Computed values

When Br2 Ge1 I1 Rb1 (space group P4/mmm) is calculated with PET-OMAD-S (machine-learned potential), the V/N is 34.5 Å³ per atom.

We ran PET-OMat-S (machine-learned potential) on Co7 Mo3 W3 (space group R3m) and found that its V/N is 12.7 Å³ per atom.

We ran GGA-PBE on wurtzite ZnSe (space group P63mc) (-3% biaxial strain in the (0001) plane) and found that its V/N is 22.6 Å³ per atom. Experiment gives unstrained ZnSe (P63mc) a volume of 22.39 Å³/atom (diffraction).

When Ag1 La1 O2 (space group R-3m) is calculated with GGA-PBEsol, the V/N is 18.9 Å³ per atom.

When Se1 Te7 W4 (space group Pm) (+1.5% biaxial strain parallel to (001)) is calculated with DFT-LDA, the V/N is 24.2 Å³ per atom.

We ran PET-OMat-S (machine-learned potential) on Bi1 Ga1 O3 (space group R3c) and found that its V/N is 12.6 Å³ per atom.

When Fe1 O6 Rb1 Zr2 (space group Amm2) is calculated with GGA-PBEsol (remark: not the ground state), the V/N is 14.1 Å³ per atom.

We ran PBE+D3(BJ) on Mo1 S3 Se1 V1 (space group P3m1) ([1-100] axis strained uniaxially by +1.5%) and found that its V/N is 17.7 Å³ per atom.

When Ge1 Sb2 Se1 Te3 (space group R3m) (-0.8% biaxial strain parallel to (0001)) is calculated with rev-vdW-DF2, the V/N is 28.7 Å³ per atom.

We ran revPBE on Ca1 O6 Ru2 Sr1 (space group Imm2) and found that its V/N is 12.4 Å³ per atom.

We ran GGA-PBEsol on In2 O6 Si1 Zn1 (space group P4/mmm) and found that its V/N is 10.2 Å³ per atom.

We ran DFT-LDA on F4 Sn1 (space group I4/mmm) (+1.6% biaxial strain parallel to (001)) and found that its V/N is 12.5 Å³ per atom. When unstrained F4 Sn1 (I4/mmm) is measured, the volume is 13.01 Å³/atom (diffraction).

We ran PBE+D4 on Al1 Ga3 In1 Sb5 (space group Imm2) (+2.4% biaxial strain parallel to (001)) and found that its V/N is 31.0 Å³ per atom.

When Mo4 S1 Se3 Te4 (space group Pm) ([010] axis strained uniaxially by -2.4%) is calculated with rev-vdW-DF2, the V/N is 22.4 Å³ per atom.

When C1 N3 Nb2 V2 (space group Cm) ([001] axis strained uniaxially by -3%) is calculated with GGA-PBE, the V/N is 9.9 Å³ per atom.

We ran PET-OMAD-S+D3(BJ) (machine-learned potential) on tsumoite (BiTe) (+1.2% biaxial strain parallel to (0001)) and found that its V/N is 31.9 Å³ per atom. Experiment gives unstrained BiTe (P-3m1) a volume of 33.89 Å³/atom (diffraction).

We ran PET-OMat-S (machine-learned potential) on RbNaO (space group P4/nmm) (at 3 GPa) and found that its V/N is 21.0 Å³ per atom.

When Nb1 P1 (space group I41md) (-3% biaxial strain parallel to (100)) is calculated with PET-MAD-S 1.6+D3(BJ) (machine-learned potential), the V/N is 15.1 Å³ per atom.

We ran MACE-MPA-0 (machine-learned potential) on Lu2 Te3 (space group R-3c) and found that its V/N is 33.9 Å³ per atom.

We ran PBEsol+D3(BJ) on Al1 Cu1 S1 Se1 (space group R3m) (-2.25% biaxial strain parallel to (11-20)) and found that its V/N is 18.8 Å³ per atom.

When B1 O4 Sb1 (space group P3121) is calculated with GGA-PBE, the V/N is 12.1 Å³ per atom.

We ran PET-MAD-S 1.6 (machine-learned potential) on eta-AuSn4 (space group Ccce) (+1.5% biaxial strain parallel to (010)) and found that its V/N is 25.9 Å³ per atom. In the lab, unstrained AuSn4 (Aea2) shows a volume of 24.84 Å³/atom (diffraction).

When C1 Cd1 Pr3 (space group Pm-3m) is calculated with GGA-PBE, the V/N is 25.7 Å³ per atom.

When Al1 Bi1 O2 Te1 (space group I4mm) is calculated with DFT-LDA, the V/N is 17.2 Å³ per atom.

We ran SevenNet-l3i5 (machine-learned potential) on In2GaAlO6 (space group R3) (+3% biaxial strain in the (11-20) plane) and found that its V/N is 11.6 Å³ per atom.

We ran PET-OMAD-S (machine-learned potential) on Ta1 W2 (space group Fmmm) and found that its V/N is 16.3 Å³ per atom.

We ran PET-MAD-S 1.6 (machine-learned potential) on C3 Si2 Ti1 (space group P3m1) (under 5 GPa pressure) and found that its V/N is 10.6 Å³ per atom.

When In2GaP2As (space group Imm2) is calculated with GGA-PBEsol, the V/N is 24.4 Å³ per atom.

When Hf1 Mg1 O3 (space group C2/m) is calculated with GGA-PBEsol, the V/N is 12.3 Å³ per atom.

We ran PBE+D3(BJ) on Mg1 O4 Zn3 (space group Amm2) (-3.6% biaxial strain parallel to (010)) and found that its V/N is 12.2 Å³ per atom.

We ran GGA-PBE on InP (space group R-3m) and found that its V/N is 26.7 Å³ per atom. In experiments on InP (F-43m), the volume is 25.03 Å³/atom (diffraction).

We ran GGA-PBEsol on Ag1 Cu1 In5 Sn1 (space group P4mm) (under 1 GPa pressure) and found that its V/N is 21.7 Å³ per atom.